First-principles data

With HSE06@PBE, we obtain for alpha-lithium metaaluminate (under 6 GPa pressure) a calculated minimum direct energy gap of 8.553 eV. Calculations on orthorhombic WGeSi (Cmcm) with DFT-LDA yield a lattice parameter a of 4.587 Å, a length of lattice vector b of 7.965 Å, a length of lattice vector c of 4.583 Å, a ρ of 11.29 g cm⁻³, an average nearest-neighbor distance of 2.617 Å and a minimum first-shell distance around W of 2.620 Å. Calculations on CsCl-type CdSr with DFT (PBE) (remark: without LO-TO splitting) yield an ω_max(Γ) of 98 cm^-1. With DFT (PBE), we obtain for orthorhombic PtFe2Mn (Pmm2) (uniaxial strain ε = -3% along [010]) a longest Fe bond length in the first coordination shell of 3.240 Å and a mean ε_trans of 1.334 %. With MACE-MPA-0 (machine-learned potential), we obtain for trigonal GeV7C7Sn (P3m1) a lowest q = 0 optical phonon frequency ν_opt (minus sign if imaginary) of 21.45 cm^-1. In experiments on MnO2 (P42/mnm), the volume is 9.25 Å³/atom (diffraction). With DFT-LDA, we obtain for MnO2 (Fm-3m) (remark: doubtful) a volume per atom of 8 Å^3/atom. With r²SCAN+rVV10, we obtain for trigonal B5Al3N8 (P3m1) a reciprocal of the direction-averaged inverse hole effective mass of 0.921 m₀. Calculations on monoclinic ZnMg2O3 (C2/m) with rigid-ion Morse (force field) yield a volume per atom of 9 Å^3/atom. Calculations on hexagonal ReMoS2Se2 (P-6m2) with DFT (PBEsol) yield an electronic DOS in a window of about ±0.2 eV centered on the Fermi energy of 0.376 states/eV per atom. Calculations on orthorhombic PbBaPBr (Pmm2) (at the lattice parameters of BaPbPI) with DFT (PBEsol) (remark: doubtful: the gap is so narrow that the bands may be crossed or inverted) yield a calculated minimum direct energy gap of 1.039 eV. With r2SCAN meta-GGA, we obtain for rhombohedral ordered MgGe0.5Si0.5O3 (R3) (remark: doubtful: it includes the strain energy of another functional's geometry) a ΔHf of -2.7 eV atom⁻¹. Calculations on rhombohedral ordered AlP0.2As0.4Sb0.4 (R3m) with PET-OMat-S (machine-learned potential) yield a volume per atom of 26 Å^3/atom. With DFT (PBEsol), we obtain for MgCdSSe (Pmm2) (-1% biaxial strain in the (001) plane) a longest Se bond length in the first coordination shell of 2.611 Å and a strain along the (001) plane normal of 1.478 %. With LAK, we obtain for cohenite (triiron carbide) an electronic DOS in a window of about ±0.4 eV centered on the Fermi energy of 0.548 states/eV per atom, a spin polarization near the Fermi level of -33.58 % and a maximum local spin moment of 2.704 μ_B. With DFT-LDA, we obtain for In4N3As (Amm2) (+1% biaxial strain in the (010) plane) a calculated band gap Eg of 0.0 eV. Calculations on cubic In3ZrN4 (Pm-3m) with DFT (PBEsol) yield a volume per atom of 13 Å^3/atom.